Simulation summary

r2SCAN+rVV10 run on Nb₃InBi [P4mm] (remark: the magnetic order is undecided) finished: site magnetic moment (max.) = 0.22 μ_B, saturation magnetization = 0.00 T, magnitude of the spin polarisation of the Fermi-level density of states = 0.00 %, min(E_non-FM) − EFM = -1 meV per magnetic atom
r2SCAN+U run on Al2VO4 [C2/m] finished: site magnetic moment (max.) = 2.10 μ_B, min(E_non-FM) − EFM = -226.3 meV per magnetic atom
DFT (r2SCAN) run on TiCo₂H₆ [Immm] finished: shear modulus of elasticity = 56 GPa, Young's modulus E = 141 GPa
DFT (r2SCAN) run on BaZrNbSe₅ [P1̄] (remark: the magnetic order is undecided) finished: total magnetic moment per atom = 0.01 μB per atom
r2SCAN+rVV10 run on Pt₃CTe [I4/mmm] finished: total magnetic moment per atom = 0.00 μB per atom
DFT (r2SCAN) run on NaSr₂Mn₂As₃ [Cmcm] finished: total magnetic moment per atom = 0.00 μB per atom
PBEsol, Reuss's bound at 300 K run on WMn₃Al₄Si₄ [P4/nmm] finished: Reuss-averaged bulk modulus at room temperature (PBEsol) = 173.8 GPa
DFT (r2SCAN) run on TiMoN₂ [P6₃/mmc], (101̄3) slab finished: γ_surf = 1.17 J m-2
the RPA on formation and cohesion (on r2SCAN's orbitals) run on CuAsF6 [R-3] (remark: from grey As) finished: random-phase-approximation (RPA) formation energy = -1.95 eV per atom
DFT (r2SCAN) run on TiCo5Bi [Pmmn] finished: atomic volume = 14.6 Å³/atom
rev-vdW-DF2 run on La₁₂Cu₅AlSi₃Se₉S₁₉ [P1] finished: atomic volume = 22.9 Å³/atom
DFT (r2SCAN) run on Sr₃Au₂O₄ [P2₁/c] finished: total magnetic moment per atom = 0.00 μB per atom
DFT (r2SCAN) run on RhO [R3̄m] (remark: the magnetic order is undecided) finished: site magnetic moment (max.) = 0.34 μ_B, saturation magnetization = 0.13 T, magnitude of the spin polarisation of the Fermi-level density of states = 49 %, min(E_non-FM) − EFM = 3.7 meV per magnetic atom
DFT (r2SCAN) run on NiP [Pbca] finished: mass of S taken up in step 1 relative to initial sample mass = 35.8 %
r2SCAN+rVV10 run on PtSnO₃(CO₃) [P1] finished: atomic volume = 11.2 Å³/atom
r2SCAN+U run on BaFeInO4 [Pc] finished: site magnetic moment (max.) = 3.70 μ_B, saturation magnetization = 0.00 T, min(E_non-FM) − EFM = -88.3 meV per magnetic atom
r2SCAN+rVV10 run on Hg₂AuInTe₄ [I4̄2m] finished: incompressibility = 47 GPa
r2SCAN+rVV10 run on TiWO₅ [P4/nmm] finished: computed minimum direct band gap = 2.85 eV
DFT (r2SCAN) run on Zn₃WO₆ [R3] finished: ρ = 7.36 g cm⁻³, energy relative to competing phases = 58 meV/atom, cohesive energy = 4.82 eV per atom
DFT (r2SCAN) run on Sr₂Th₄H₁₃ [P4mm], (001) slab finished: γ_surf = 0.38 J m-2
r2SCAN+rVV10 run on Sr₃Ge₁₀ [R3̄m] finished: shear modulus of elasticity = 40 GPa, Young's modulus E = 98 GPa
DFT (r2SCAN) run on CrSi₂ [I4/mmm] finished: incompressibility = 215 GPa; vs experiment: CrSi2 (P6222): bulk modulus 172 GPa (single crystal)
DFT (r2SCAN) run on Zr2AuIn2 [P4/m] finished: atomic volume = 21.1 Å³/atom
DFT (r2SCAN) run on ScCo2Pt [Fmmm] finished: atomic volume = 14.7 Å³/atom